DFT results

Task: estimate the DFT-r2SCAN result for Na3TaO4 (C2/c).
Answer: density 5.44 g cm⁻³, energy relative to competing phases -96 meV per atom and atomisation energy per atom 5.34 eV/atom

Experimentally, Li2O3Si (Cmc21) has a density of 2.52 g/cm³.
Q: What does DFT-PBEsol give for orthorhombic Li$_{2}$O$_{3}$Si (Cmc2$_{1}$)?
A: The density is 2.54 g cm⁻³.

Task: estimate the r²SCAN+rVV10 result for the (001) facet of orthorhombic AsAuTh (Pnma).
Answer: surface energy σ 1.00 J/m2

Q: What does r²SCAN+rVV10 give for tetragonal BaSbSr (I4/mmm)?
A: The enthalpy of formation is -1.12 eV/atom.

Task: estimate the DFT-r2SCAN result for tetragonal AuPt$_{3}$ThU (P-4m2).
Answer: density 16.52 g cm⁻³, energy relative to competing phases 15 meV per atom, atomisation energy per atom 6.32 eV/atom and D(E$_{F}$) 0.50 per eV per atom

Task: estimate the r²SCAN+rVV10 result for the (001) facet of tetragonal BaBeIr (P4/nmm).
Answer: surface energy σ 0.26 J/m2

Q: What does DFT-r2SCAN give for ThFeH6 (R-3m)?
A: The density is 7.35 g cm⁻³, the energy relative to competing phases is 102 meV per atom and the atomisation energy per atom is 3.39 eV/atom.

Q: What does r²SCAN+rVV10 give for the (100) surface of AlAsO4 (I41md)?
A: The surface energy σ is 1.30 J/m2.

Q: What does DFT-r2SCAN give for rhombohedral Li$_{3}$P$_{2}$Sr$_{3}$Zn$_{2}$ (R3m)?
A: The computed E$_{g}$ is 0.00 eV.

Task: estimate the DFT-r2SCAN result for trigonal Ba$_{4}$Cl$_{2}$O$_{3}$ (P-3m1).
Answer: self-trapping energy for holes 0.51 eV and hole polaron level above the VBM 1.58 eV

Q: What does DFT-r2SCAN give for Ra3LaCoO6 (R-3c)?
A: The volume is 17.4 Å3/atom.

Experiment gives CV (Fm-3m) a mean surface energy of 1.35 J/m².
Task: estimate the r²SCAN+rVV10 result for the (100) facet of rock-salt CV (Fm-3m).
Answer: surface energy σ 1.68 J/m2

Task: estimate the DFT-r2SCAN result for FeAl6 (Cmcm).
Answer: volume 14.7 Å3/atom

Q: What does DFT-r2SCAN give for the (111) surface of AcRh2B2 (Fddd)?
A: The workfunction is 2.25 eV.

Task: estimate the DFT-r2SCAN result for the (210) facet of A15 Mo$_{3}$Si.
Answer: surface energy σ 2.92 J/m2

Task: estimate the DFT-r2SCAN result for Sr2IrB (P-3m1).
Answer: volume 23.4 Å3/atom

Q: What does evGW0 give for Li2SrO2 (P-3m1)?
A: The computed E$_{g}$ is 6.41 eV.

Task: estimate the DFT-r2SCAN result for tetragonal BaInLi$_{3}$O$_{4}$ (P4$_{2}$/m).
Answer: volume 12.8 Å3/atom

Q: What does DFT-HSE06 give for orthorhombic Ba$_{2}$MgSb$_{2}$ (Pnma)?
A: The computed direct gap E$_{g}$^dir is 1.13 eV.

Experimentally, LaTe2 (P4/nmm) has a volume of 31.74 Å³/atom (diffraction).
Task: estimate the DFT-PBE result for tetragonal LaTe$_{2}$ (I4/mmm).
Answer: volume 37.3 Å3/atom

Task: estimate the optB86b-vdW result for trigonal SeTeTi (P3m1).
Answer: sliding barrier ΔE$_{slide}$ 0.91 meV/Å² and interlayer slip barrier (harder-to-shear interface if there are two) 1.57 meV/Å²

Q: What does DFT-PBEsol give for ⅔ P + ⅓ CN on Si(111)?
A: The energy of grafting is 0.0413 eV per site.

Task: estimate the RPBE result for the (10-1) surface of Nb5Te2S2 (C2/m).
Answer: E$_{ad}$ of H using RPBE 0.21 eV, E$_{ad}$ of S using RPBE -0.88 eV and RPBE adsorption energy of H relative to that of S 1.09 eV

Task: estimate the DFT-HSE06 result for Mg(IO3)2 (P21).
Answer: computed E$_{g}$ 4.91 eV